Calculated properties

According to r²SCAN, WTaCSi [R3m, no. 160] has a volume of 13.6 Å³ per atom. At the LDA level, PdAg3 [I4/mmm, no. 139] shows a volume of 15.5 Å³ per atom. According to rigid-ion Morse (force field), ZrGeO4 [I4_1/a, no. 88] (under biaxial strain of +2.4% in the (110) plane) has a volume of 10.9 Å³ per atom. As measured, unstrained ZrGeO4 (I41/a) has a volume of 10.41 Å³/atom (diffraction). According to PBEsol, K2In2IClBr2 [P4mm, no. 99] has a volume of 30.9 Å³ per atom. At the rev-vdW-DF2 level, Cr4OS3I4 [Pmm2, no. 25] shows a volume of 24.1 Å³ per atom. According to PBE+D3(BJ), HfPtS4 [P2/m, no. 10] (under biaxial strain of +1.5% in the (100) plane) has a volume of 20.1 Å³ per atom. According to MACE-MPA-0 (machine-learned potential), MnRuAs [P-62m] has a volume of 15.0 Å³ per atom. Experiment gives MnRuAs (P-62m) a volume of 14.76 Å³/atom (diffraction). At the r²SCAN level, SiSn [P6_3/mmc, no. 194] shows a volume of 22.5 Å³ per atom. According to PBE, NiBi2 [C2/m, no. 12] (under biaxial strain of -2.4% in the (001) plane) has a volume of 23.8 Å³ per atom. According to SevenNet-0 (machine-learned potential), KLaRu2O6 [P4/mmm, no. 123] (uniaxial strain ∥ [001]: +2.4%) has a volume of 12.7 Å³ per atom. According to r²SCAN, CdAl7 [P4/mmm, no. 123] has a volume of 16.8 Å³ per atom. At the PET-MAD-S 1.6+D3(BJ) (machine-learned potential) level, BiTaF8 [Cmmm, no. 65] shows a volume of 13.2 Å³ per atom.